First-principles data

K2MnI2Br4 in #12 by hybrid DFT (HSE06) → largest unsigned sphere-projected magnetic moment among manganese sites 3.77 Bohr magnetons, largest unsigned sphere-projected magnetic moment among iodine sites 0.16 Bohr magnetons
Cu5Mn2O10 in P-1 by hybrid DFT (HSE06) → largest unsigned sphere-projected magnetic moment among manganese sites 1.55 Bohr magnetons, largest unsigned sphere-projected magnetic moment among copper sites 0.72 Bohr magnetons, largest unsigned sphere-projected magnetic moment among oxygen sites 0.15 Bohr magnetons
MgFeP2O7 in #2 by hybrid DFT (HSE06) → largest unsigned sphere-projected magnetic moment among iron sites 3.38 Bohr magnetons
cesium niobium bromide (Cs3NbBr7) in #8 by hybrid DFT (HSE06) → largest unsigned sphere-projected magnetic moment among niobium sites 0.70 Bohr magnetons
LaZrOSe2 in #12 by hybrid DFT (HSE06) → largest unsigned sphere-projected magnetic moment among zirconium sites 0.39 Bohr magnetons
NaCrV2O7 in C2 by hybrid DFT (HSE06) → largest unsigned sphere-projected magnetic moment among chromium sites 2.42 Bohr magnetons
nickel vanadium oxide (Ni3V2O8) in #64 by hybrid DFT (HSE06) → largest unsigned sphere-projected magnetic moment among nickel sites 1.70 Bohr magnetons [experiment: ordered moment 2.4 μB (single crystal, for Ni, 0.1 K, single-crystal neutron diffraction)]
silver iron fluoride (Ag4FeF8) in #12 by hybrid DFT (HSE06) → largest unsigned sphere-projected magnetic moment among iron sites 4.10 Bohr magnetons, largest unsigned sphere-projected magnetic moment among silver sites 0.28 Bohr magnetons, largest unsigned sphere-projected magnetic moment among fluorine sites 0.13 Bohr magnetons